Calculated properties

TaW3S8 (Pmm2, orthorhombic), Nb incorporated on the W sublattice (NbW) (site 3 of 3), 1 in 6
functional: rev-vdW-DF2
substitutional energy: -0.75 eV

beta-Ge3N4(0001) slab (P63/m, hexagonal), 4.6 Å film
functional: DFT-LDA
calculated direct band gap: 0.579 eV

CaLaAlO4 (I4mm, tetragonal)
functional: DFT (PBE)
calculated widest DOS gap near the Fermi level EF: 3.051 eV
calculated energy gap between occupied and unoccupied states: 3.051 eV

Cd5STe4 (R3m), (11-20) surface, 6.9 Å film
functional: PBE+D3
E_vac − E_CBM: 3.87 eV

rock-salt TlBr (Fm-3m)
functional: DFT (PBEsol)
formation enthalpy: -0.89 eV atom⁻¹
experiment: TlBr (Pm-3m): formation enthalpy = -0.893 eV/atom (298 K)

β-ZrNCl, neutral H at an interstitial site (H(i)), 24-atom cell, from the pure elements
functional: DFT-LDA
remark: doubtful: it includes the strain energy of another functional's geometry
formation energy E_f: 0.94 eV

anticotunnite Na2S(001) slab, 16.6 Å film
functional: RPBE
remark: doubtful: it includes the strain energy of another functional's geometry
E_surf: 0.33 J m⁻²

face-centered cubic Pt, neutral Pt interstitial (Pt(i)), 27-atom cell
functional: r2SCAN meta-GGA
electronic density of states near the Fermi level (within about 0.4 eV): 1.304 states/eV per atom

orthorhombic PtGe(100) slab, 11.6 Å film
functional: r2SCAN meta-GGA
electronic density of states near the Fermi level (within about 0.2 eV): 0.326 states/eV per atom

ordered SnSe1.75S0.25 (P3m1, trigonal)
functional: rVV10
polycrystalline shear modulus in the Voigt-Reuss-Hill approximation: 17.19 GPa
E_Hill: 44.32 GPa
max. Γ phonon freq. (computed cell): 255.8 cm-1
mixing enthalpy with respect to P-3m1 SnS2 and P-3m1 SnSe2: 3.146 meV atom⁻¹
Hill-averaged Poisson ratio: 0.289

B1 ZrN(001) slab, 6.8 Å film
functional: DFT (PBEsol)
electronic density of states near the Fermi level (within about 0.2 eV): 0.307 states/eV per atom

YLuCl6 (C2, monoclinic), ultrathin sheet, 4 layers
functional: r2SCAN+D3(BJ)-ATM
calculated direct band gap: 5.324 eV

GeCSi14 (Pm, monoclinic)
functional: MACE-MPA-0 (machine-learned potential)
formation enthalpy: 0.11 eV atom⁻¹

PbSbO2Cl (Cmcm, orthorhombic), In incorporated on the Pb sublattice (InPb), 1 in 6
functional: HSE06 hybrid DFT
remark: doubtful
calculated widest DOS gap near the Fermi level EF: 1.424 eV

HfSnC2 (P-4m2, tetragonal)
functional: PET-OMat-S (machine-learned potential)
max. Γ phonon freq. (computed cell): 669.7 cm-1
mixing enthalpy with respect to F-43m HfC and F-43m SnC: 101.4 meV atom⁻¹

Fe3Co, (010) film, about 8 Å thick ({110} on the underlying cubic axes)
functional: rVV10
electronic density of states near the Fermi level (within about 0.2 eV): 0.961 states/eV per atom
electron spin polarization in an energy window around EF: -41.43 %
largest on-site spin moment: 2.704 μB

cubic Laves phase HfZn2, Ta incorporated on the Hf sublattice (TaHf), 12.5% Ta
functional: rev-vdW-DF2
electronic density of states near the Fermi level (within about 0.4 eV): 0.893 states/eV per atom

Ta2O5(010) slab (Pmmn, orthorhombic), 19.7 Å film
functional: DFT (PBE)
E_surf: 0.61 J m⁻²

Sn3N4 (P31c, trigonal), Ge incorporated on the Sn sublattice (GeSn) (site 1 of 2), 1 in 12
functional: DFT (PBEsol)
a: 9.032 Å
c lattice constant: 6.525 Å
mean dopant-site bond length (CN = 4): 1.871 Å
volume change per atom: -2.473 %

rocksalt NaF
functional: rev-vdW-DF2
longitudinal sound velocity vl (polycrystalline): 5.542 km/s
shear sound speed (polycrystalline): 3.408 km/s
Debye temperature (elastic): 481.8 K
experiment: longitudinal speed of sound = 5.66 km/s (rock salt, polycrystal), transverse speed of sound = 3.33 km/s (cubic, single crystal, 298 K), Debye temperature = 492 K (NaCl structure, 298 K, from elastic constants)

MgTa2O6 (P42/mnm), (001) surface, 13.8 Å film
functional: HSE06@PBE
calculated energy gap: 4.69 eV
experiment: bulk MgTa2O6 (P42/mnm): band gap = 4.28 eV (absorption edge in optical transmission)

ordered Sc0.5Ga0.5N(11-20) slab (P3m1, trigonal), 8.5 Å film
functional: DFT (PBEsol)
E_vac − E_CBM: 2.39 eV

rocksalt InN(110) slab (Fm-3m, cubic), 11.5 Å film
functional: revPBE
electronic density of states near the Fermi level (within about 0.2 eV): 0.163 states/eV per atom

TiTa2NbO8 (Imm2), (010) surface, 10.3 Å film
functional: DFT (PBEsol)
nearest-neighbor distance averaged over all atoms: 1.935 Å
slab thickness between the outermost nuclei: 9.473 Å
shortest nearest-neighbor distance: 1.818 Å